DFT (PBEsol) predicts that LuRbS2 (P63/mmc) (remark: without LO-TO splitting) has a highest zone-center phonon of 287 cm⁻¹.
hybrid DFT (HSE06) gives CuHg3 (I4/mmm) (remark: without LO-TO splitting) a highest zone-center phonon of 101 cm⁻¹.
DFT (PBEsol) gives RbNaCdF6 (P312) (+1.5% shear strain between [11-20] and [0001]) (remark: without LO-TO splitting) a highest zone-center phonon of 447 cm⁻¹.
DFT (LDA) gives ScAsO3 (R3m) (same cell size and shape as YAsO3) (remark: without LO-TO splitting) a highest zone-center phonon of 653 cm⁻¹.
rev-vdW-DF2 predicts that B11 AuTi (under uniaxial strain of +0.8% in the [001] direction) (remark: without LO-TO splitting) has a highest zone-center phonon of 286 cm⁻¹.
DFT (PBEsol) predicts that ScZrRhCu (F-43m) (+0.75% biaxial strain in the (001) plane) (remark: without LO-TO splitting) has a highest zone-center phonon of 238 cm⁻¹.
DFT (PBEsol) predicts that Cs2GeCl5I (I4mm) ((110) biaxial strain, ε = +0.75%) (remark: without LO-TO splitting) has a highest zone-center phonon of 297 cm⁻¹.
DFT (r2SCAN) gives AlIn2AsSb2 (I-4m2) ((001) biaxial strain, ε = +3%) (remark: without LO-TO splitting) a highest zone-center phonon of 306 cm⁻¹.
DFT (r2SCAN) predicts that galena (PbS) (Fm-3m) (+1% biaxial strain in the (111) plane) (remark: without LO-TO splitting) has a highest zone-center phonon of 46 cm⁻¹. When unstrained PbS (Fm-3m) is measured, the highest zone-centre phonon is 65.04 cm⁻¹ (300 K, zone-centre TO phonon).
HSE03 gives SnAu (P6/mmm) (same cell size and shape as CuSn) (remark: without LO-TO splitting) a highest zone-center phonon of 231 cm⁻¹.
PET-OMat-S (machine-learned potential) gives CuNbHf (P4/nmm) (remark: without LO-TO splitting) a highest zone-center phonon of 221 cm⁻¹.
hybrid DFT (HSE06) gives PtPd5 (P4/mmm) (same cell size and shape as Pd5Ni) (remark: without LO-TO splitting) a highest zone-center phonon of 234 cm⁻¹.
LDA+U gives VNa2KO4 (I-42m) (remark: without LO-TO splitting) a highest zone-center phonon of 833 cm⁻¹.
DFT (PBEsol) gives CdZn3SeTe3 (Amm2) (+0.5% biaxial strain in the (010) plane) (remark: without LO-TO splitting) a highest zone-center phonon of 195 cm⁻¹.
DFT (PBEsol) gives PtNiCo2Zr8 (P422) (remark: without LO-TO splitting) a highest zone-center phonon of 212 cm⁻¹.
EAM (force field) gives Al3CuAg (I4mm) (remark: without LO-TO splitting) a highest zone-center phonon of 273 cm⁻¹.
DFT (r2SCAN) gives Ta3Pd2 (I4/mmm) (-2% biaxial strain in the (001) plane) (remark: without LO-TO splitting) a highest zone-center phonon of 193 cm⁻¹.
r2SCAN+D3(BJ) predicts that BiSeI (C2/m) (on the lattice of BiSI) (remark: without LO-TO splitting) has a highest zone-center phonon of 190 cm⁻¹. As measured, BiSeI (Pnma) has a highest zone-centre phonon of 181 cm⁻¹ (film, Raman).
PET-OMat-S (machine-learned potential) predicts that CrMoV2 (F-43m) ((001) biaxial strain, ε = +3%) (remark: without LO-TO splitting) has a highest zone-center phonon of 289 cm⁻¹.
PET-OMat-S (machine-learned potential) gives ZnHg2SeTe2 (Imm2) (1.5 GPa) (remark: without LO-TO splitting) a highest zone-center phonon of 177 cm⁻¹.
PET-OMat-S (machine-learned potential) predicts that MoZrN2 (Amm2) (remark: without LO-TO splitting) has a highest zone-center phonon of 609 cm⁻¹.
DFT (PBEsol) predicts that PNO (I212121) (remark: without LO-TO splitting) has a highest zone-center phonon of 1252 cm⁻¹.
r2SCAN+D3(BJ) gives InSbS3 (Cmc21) (remark: without LO-TO splitting) a highest zone-center phonon of 319 cm⁻¹.
hybrid DFT (HSE06) predicts that C11b Cr2Al (I4/mmm) (+1.6% biaxial strain in the (110) plane, other dimensions held) (remark: without LO-TO splitting) has a highest zone-center phonon of 428 cm⁻¹.
DFT (r2SCAN) gives Cu2AgBr4 (I-4) (remark: without LO-TO splitting) a highest zone-center phonon of 188 cm⁻¹.
BLYP gives MgCs2I4 (I4/mmm) (remark: without LO-TO splitting) a highest zone-center phonon of 170 cm⁻¹.
PET-MAD-S 1.6 (machine-learned potential) gives SrCuGe (P63/mmc) (remark: without LO-TO splitting) a highest zone-center phonon of 208 cm⁻¹.
DFT (PBEsol) gives MgSe2 (R-3m) ((0001) biaxial strain, ε = +3.6%) (remark: without LO-TO splitting) a highest zone-center phonon of 271 cm⁻¹.
SevenNet-l3i5 (machine-learned potential) gives MoNa2O2Se2 (C2/c) (same cell size and shape as Na2MoO2S2) (remark: doubtful: it relaxed to a cell whose proportions differ from the given one's by over 8%; without LO-TO splitting) a highest zone-center phonon of 927 cm⁻¹.
DFT (PBEsol) predicts that GeSiCSn (Cc) (remark: without LO-TO splitting) has a highest zone-center phonon of 743 cm⁻¹.
DFT (PBEsol) gives ZnCuSr2 (Amm2) (remark: without LO-TO splitting) a highest zone-center phonon of 169 cm⁻¹.
DFT (PBEsol) predicts that Al3NP2 (Imm2) (5 GPa) (remark: without LO-TO splitting) has a highest zone-center phonon of 689 cm⁻¹.